DFT results

## As1 Bi1 Ge1 Zn1 (R3m, #160)
r²SCAN+rVV10 results
heat of formation: 0.15 eV per atom

## BaGeS3 (P21/c)
r²SCAN results
remark: without LO-TO splitting
maximum zone-center phonon frequency (no LO-TO splitting): 448 cm⁻¹

## Mo1 O3 Y1 (Pnma, #62)
Boltzmann equation in r²SCAN+U results
wave-like tunneling fraction of the lattice thermal conductivity at room temperature from the Boltzmann transport equation with r2SCAN+U: 29.49 %
mean relative phonon linewidth at room temperature (BTE, r2SCAN+U): 6.48 %

## Fe3 Ge1 (Pm-3m, #221), (111) surface plane
r²SCAN results
vacuum work function: 4.65 eV

## Ag1 Al1 Te2 (I-42d, #122)
r²SCAN+rVV10, quasi-harmonic to first order results
mean linear thermal expansion coefficient at room temperature from r2SCAN: 6.6 10⁻⁶/K
linear thermal expansivity α averaged from 300 K to 1000 K using the r2SCAN meta-GGA: 7.1 10⁻⁶/K
r2SCAN Grüneisen parameter γ at room temperature: 0.76
r2SCAN thermal pressure coefficient at room temperature: 0.98 MPa/K
linear thermal expansion coefficient along the a axis at room temperature (r2SCAN): 10.9 10⁻⁶/K
linear thermal expansion coefficient along the b axis at room temperature (r2SCAN): 10.9 10⁻⁶/K

## Cl1 Se1 Te1 (C2/m, #12)
r²SCAN+rVV10 results
magnetic moment per atom: 0.00 μB per atom

## Al1 Pd4 (I4/m, #87)
r²SCAN results
magnetic moment per atom: 0.00 μB per atom

## Mn4Al11 (P-1), (103) surface
r²SCAN results
surface energy γ: 1.54 J m-2

## double perovskite Cs2NaBiCl6
G₀W₀@r²SCAN results
G0W0 onset of fast impact ionisation for electrons: 9.26 eV
calculated G₀W₀ QP energy gap taken as input to the ionization rates: 6.16 eV
G0W0 onset of fast hole-initiated impact ionisation: 9.2 eV
one-shot GW lifetime of electrons 15 eV above the bottom of the conduction band: 1.66 fs
measured: optical gap = 3.1 eV (powder, diffuse reflectance)

## Ni1 Pt3 Si4 (P2_1/m, #11)
r²SCAN results
r2SCAN superconducting coherence length in the clean limit: 5594 nm
r2SCAN London penetration depth λ_L in the clean limit: 52 nm
λ_ep⟨(ħω)²⟩ with the r²SCAN functional: 171 meV²
r2SCAN logarithmically averaged phonon energy ħω_log: 15.3 meV

## EuVO4 (I41/amd)
r²SCAN results
bulk modulus B_0: 124 GPa
measured: bulk modulus = 119 GPa (powder, high-pressure X-ray diffraction in methanol-ethanol-water)

## Bi4 Ge3 O12 (I-43d, #220), temperature: 300
HSE results
HSE06 lattice thermal conductivity κ_lat in the c direction at room temperature from the phonon Boltzmann equation: 2.16 W/(m·K)
measured: thermal conductivity = 2.59 W/(m K) (eulytine, single crystal, 300 K)

## Mg3 Mo1 N4 (Pmn2_1, #31)
DD-r²SCANH with spin-orbit coupling results
calculated energy band gap: 4.92 eV

## Cd1 In3 Sb3 Te1 (R3m, #160)
r²SCAN+rVV10 results
magnetic moment per atom: 0.00 μB per atom

## Cu1 Rh1 Zr2 (P2_1/m, #11)
r²SCAN results
volume: 17.9 Å³ per atom

## Ge1 Se3 Si1 (P2_1/c, #14)
r²SCAN results
electronic part of the relative permittivity (ε_el): 7.68

## Fe2 Ge2 Ho1 (I4/mmm, #139)
r²SCAN+rVV10 results
remark: 4f moments left out
magnetic moment per atom: 1.05 μB per atom
measured: saturation moment per atom = 1.94 μB (along c, 2 K, SQUID magnetisation at 55 kOe)

## Al1 Pt1 Sc1 (Pnma, #62)
r²SCAN results
root mean square Fermi velocity: 4.68 10⁵ m/s
plasma frequency along the a axis: 4.23 eV
ω_p (E ∥ b): 4.00 eV
plasma frequency for light polarized along c: 2.83 eV

## Cu2 Te3 Ti1 (C2/m, #12)
GGA-PBEsol results
bulk modulus B_0: 52 GPa

## Cu1 Hg1 In1 Te3 (C222_1, #20)
r²SCAN with independent particles and HSE06's gap results
difference in optical absorption threshold between polarizations: 0.06 eV
high-frequency dielectric constant ε_∞ in the independent-particle approximation: 10.55
theoretical maximum solar cell efficiency for a film 500 nm thick: 25.0 %
α at λ = 589 nm: 12.43 per μm

## inverse spinel NiFe2O4 (Imma)
r²SCAN+U, from the elastic constants results
longitudinal elastic wave velocity of the polycrystalline aggregate: 7.49 km/s
transverse elastic wave velocity v_t of the polycrystalline material: 3.77 km/s
Debye characteristic temperature from elastic data: 574 K
measured: NiFe2O4 (spinel, Fd-3m): longitudinal speed of sound = 7.23 km/s (polycrystal), transverse speed of sound = 3.66 km/s (polycrystal)

## O4 V2 Zn1 (I4_1/a, #88)
r²SCAN+U, with HSE06's ε∞ results
highest zone-centre phonon wavenumber with the longitudinal-optical (LO) correction: 721 cm⁻¹
refractive index for light polarised along the slowest principal axis: 2.17

## F1 K1 Nb2 O6 Sr1 (Ima2, #46)
r²SCAN results
ρ: 4.63 g cm⁻³
formation energy with respect to competing phases: 13 meV per atom
cohesive energy (E_coh): 6.15 eV per atom

## Ga4 Sb2 Sn1 Te1 (I-4, #82), temperature: 900, bands: hse06, carriers: electrons, doping: 19
perturbation theory (r²SCAN) results
ion-clamped dielectric constant passed to AMSET: 15.9

## Ca4 Ir6 O19 (I23, #197)
r²SCAN results
visible light transmission (VLT) at 10 nm film thickness: 82 %
quasi-static Q_LSPR (−ε_1/ε_2) at 633 nm: 0.00
R(633 nm): 15 %
reflectivity difference ΔR between polarisations at λ = 633 nm: 0 points
imaginary part of the interband dielectric function averaged over 800–2500 nm: 20.8
volume-normalized absorption cross-section of a small spherical particle in water, averaged over λ = 700–1350 nm: 19.5 μm² per μm³

## CaFe2O4 (Cmcm)
a learned potential, harmonic, on a structure that the potential relaxed and DFT didn't results
minimum optical mode frequency at Γ from a machine-learning force field (MLFF, imaginary modes negative): 91 cm⁻¹
ω_max(Γ) (MLIP, no LO-TO splitting): 674 cm⁻¹
minimum phonon frequency over cell-doubling q-points with a machine-learned interatomic potential (negative values denote imaginary frequencies): 65 cm⁻¹
imaginary soft-mode frequency from an ML potential (most negative value, 0 if none): 0 cm⁻¹
highest phonon frequency from a machine-learned interatomic potential: 674 cm⁻¹
first moment of the normalised phonon DOS from a machine-learned potential: 345 cm⁻¹
measured: CaFe2O4 (Pnma): highest zone-centre phonon = 661 cm⁻¹ (single crystal, 20 K, polarized Raman scattering)

## Al2 Ca3 O6 (I4/mmm, #139)
HSE results
HSE06 lattice thermal conductivity along the most conductive direction at room temperature: 7.88 W/(m·K)

## Ag2 Mg1 Se4 Si1 (I-42m, #121)
strained cells' levels (r²SCAN, without spin-orbit coupling) results
deformation potential Ξ of the conduction band: 4.4 eV

## Ca1 Ni2 Zn3 (P6/mmm, #191), (10-10) surface plane, ISPIN = 1
r²SCAN results
vacuum work function: 3.90 eV

## Mn3Fe (Immm), double counting: fixed, bands: r2scan, kelvin: 600
r²SCAN+DMFT at 600 K with a fixed double counting results
relative change in ρ at one-tenth of the assumed scattering rate: 11 %
DMFT-calculated S²/ρ in the PM phase at 600 K: 0.0 μW/(cm K²)
electronic contribution to the thermal conductivity of the paramagnetic phase at 600 K (DMFT): 19.4 W/(m·K)

## Ga1 La1 O6 Te1 (P312, #149), (10-11) surface plane
r²SCAN results
remark: may be polar
surface energy γ: 1.28 J m-2

## BaAu2SiS4 (I222)
Boltzmann equation in r²SCAN+rVV10 results
wave-like tunneling fraction of the lattice thermal conductivity at room temperature from r2SCAN with van der Waals corrections: 4.25 %
max-to-min anisotropy ratio of the phonon thermal conductivity at room temperature from r²SCAN BTE calculations: 3.68
smallest eigenvalue of the κ_L tensor at room temperature (r2SCAN-BTE): 0.73 W/(m·K)
mean relative phonon linewidth at room temperature (dispersion-corrected r2SCAN): 2.7 %
average lattice thermal conductivity at room temperature from the Boltzmann transport equation with r2SCAN: 1.61 W/(m·K)